{"compound": "In2NP", "space_group": "Pmn21", "system": "(100) surface, 7.6 Å film", "method": "PBE", "conduction band minimum below the vacuum level [eV]": 4.38}
{"compound": "Hf3ZrN4", "space_group": "Cm", "system": "neutral Hf-on-Zr antisite, 40-atom cell", "method": "r2SCAN", "DOS within ~0.4 eV of E_F [states/eV per atom]": 0.236}
{"compound": "ordered Zr₀.₅Hf₀.₅C", "space_group": "R3̄m, rhombohedral", "method": "PBEsol", "calculated band gap [eV]": 0.00}
{"compound": "Sb2SeTe2", "space_group": "Pm", "system": "(010) surface, 6.3 Å film", "method": "PET-OMat-S (machine-learned potential)", "surface formation energy [J/m^2]": 0.31}
{"compound": "carbon", "space_group": "Ia3̄, cubic", "method": "PBEsol", "mean atomic volume [Å^3/atom]": 5.5, "measured": "C (Fd-3m): volume 5.67 Å³/atom (diffraction)"}
{"compound": "LuF3", "space_group": "P-3m1", "system": "(11-20) surface, 3.9 Å film", "method": "PBE", "average nearest-neighbour interatomic distance [Å]": 2.161, "slab thickness between the outermost nuclei [Å]": 2.681, "shortest interatomic distance [Å]": 2.158}
{"compound": "SnCs₂Br₂I₄", "space_group": "I4/mmm, tetragonal", "method": "revPBE", "electron effective mass m* [m₀]": 0.36}
{"compound": "Pt₂CeSi₂", "space_group": "P4/nmm, tetragonal", "system": "(1 0 0) slab, thickness t = 4.2 Å", "method": "SevenNet-l3i5 (machine-learned potential)", "surface formation energy [J/m^2]": 1.24}
{"compound": "α-cristobalite aluminium phosphate", "method": "MACE-MPA-0 (machine-learned potential)", "mean atomic volume [Å^3/atom]": 16.0, "measured": "AlPO4 (P3221): volume 12.88 Å³/atom (298 K, diffraction)"}
{"compound": "FeB-type zirconium monosilicide", "system": "(0 1 0) slab, thickness t = 7.5 Å", "method": "PW91", "DOS within ~0.2 eV of E_F [states/eV per atom]": 0.470}
{"compound": "NiAs-type vanadium phosphide", "system": "(101̄0) slab, thickness t = 8.1 Å", "method": "PBE", "average nearest-neighbour interatomic distance [Å]": 2.347, "slab thickness between the outermost nuclei [Å]": 7.342, "shortest interatomic distance [Å]": 2.303}
{"compound": "ordered Hg₀.₅Mg₀.₅Se", "space_group": "P3m1, trigonal", "system": "gold substituting for magnesium, 1-in-9 replacement", "method": "r2SCAN", "a [Å]": 4.295, "lattice parameter c [Å]": 6.978, "⟨d_NN⟩ (dopant site, 4-fold coordination) [Å]": 2.600, "ΔV/V (per-atom volumes) [%]": -0.169}